Calculated properties

Q: What does PBE0@PBE give for PbZrO₂Br₂ (space group #99)?
A: The calculated Eg is 3.84 eV.

Q: What does GGA-PBE give for VNbO₅ (space group #6) (-0.8% biaxial strain parallel to (001))?
A: The effective mass of electrons is 0.98 mₑ.

Task: estimate the GGA-PBEsol result for InSb₃Se₂Te₄ (space group #8).
Answer: V/N 29.7 Å^3/atom

Q: What does GGA-PBE give for BaMoP2O8 (space group C2/m)?
A: The max. atomic spin moment ms is 1.612 μB.
In the lab, it shows an ordered moment of 1.42 μB (monoclinic yavapaiite-type, for Mo, 1.5 K, neutron powder diffraction).

Q: What does GGA-PBEsol give for Hf2CN (space group R-3m) (-0.5% biaxial strain in the (0001) plane)?
A: The length of lattice vector a is 3.206 Å, the cell parameter along the c axis is 31.59 Å, the mass per unit volume is 13.57 g cm⁻³, the mean nearest-neighbour distance is 2.250 Å, the min. C–1NN distance is 2.242 Å and the maximum first-shell C–neighbour separation r_max is 2.295 Å.

Q: What does BLYP give for MgScS2I (space group I-4m2) (+0.75% biaxial strain in the (001) plane)?
A: The energy difference ΔE with respect to the unstrained lattice is 0.439 meV per atom and the half-trace of the in-plane stress tensor (compression negative) is 0.369 GPa.

Q: What does PET-MAD-S 1.6 (machine-learned potential) give for HgGeN₂ (space group #156)?
A: The bulk modulus B0 is 129 GPa.

Q: What does PBE0 give for ordered In₀.₅Ga₀.₅P₀.₅Sb₀.₅ (space group #160)?
A: The calculated Eg is 1.36 eV.

Task: estimate the GGA-PBE result for Nb2AlC MAX phase (space group P63/mmc) (-0.75% biaxial strain in the (0001) plane).
Answer: D(E) averaged from about 0.2 eV below to about 0.2 eV above EF 0.403 states/eV per atom, energy difference ΔE with respect to the unstrained lattice 1.738 meV per atom and half-trace of the in-plane stress tensor (compression negative) -2.421 GPa

Task: estimate the PET-OMat-S (machine-learned potential) result for CrB-type VB (space group Cmcm) (-0.75% biaxial strain in the (001) plane).
Answer: energy difference ΔE with respect to the unstrained lattice 2.106 meV per atom and half-trace of the in-plane stress tensor (compression negative) -5.009 GPa

Task: estimate the GGA-PBE result for PdNiGe₂ (space group #11).
Answer: length of lattice vector a 5.609 Å, unit-cell edge length b 3.552 Å, cell parameter along the c axis 6.103 Å, mass per unit volume 8.477 g cm⁻³, mean nearest-neighbour distance 2.421 Å and lattice angle β of the conventional cell 90.27 °

Task: estimate the HSE06@PBE result for Li₂HfO₃ (lithium hafnate) (space group #12) (under biaxial strain of +3% in the (001) plane, other dimensions fixed).
Answer: calculated smallest direct gap 6.472 eV

Q: What does PET-OMat-S (machine-learned potential) give for TiHfNbN₃ (space group #156) (remark: without LO-TO splitting)?
A: The highest optical phonon frequency at Γ is 539 cm^-1.

Q: What does GGA-PBE give for ThCr2Si2-type LaCo₂P₂?
A: The length of lattice vector a is 3.785 Å, the cell parameter along the c axis is 11.17 Å, the mass per unit volume is 6.619 g cm⁻³ and the mean nearest-neighbour distance is 2.400 Å.
As measured, it has a = 3.814, c = 11.041 Å (tetragonal layered ThCr2Si2-type, powder, diffraction).

Q: What does r²SCAN give for a two-dimensional crystal of PdTa₂S₅?
A: The electron affinity is 5.46 eV.

Task: estimate the r²SCAN+rVV10 result for Ta6CN2 (space group P312) (-1.6% biaxial strain in the (10-10) plane).
Answer: calculated Eg 0.00 eV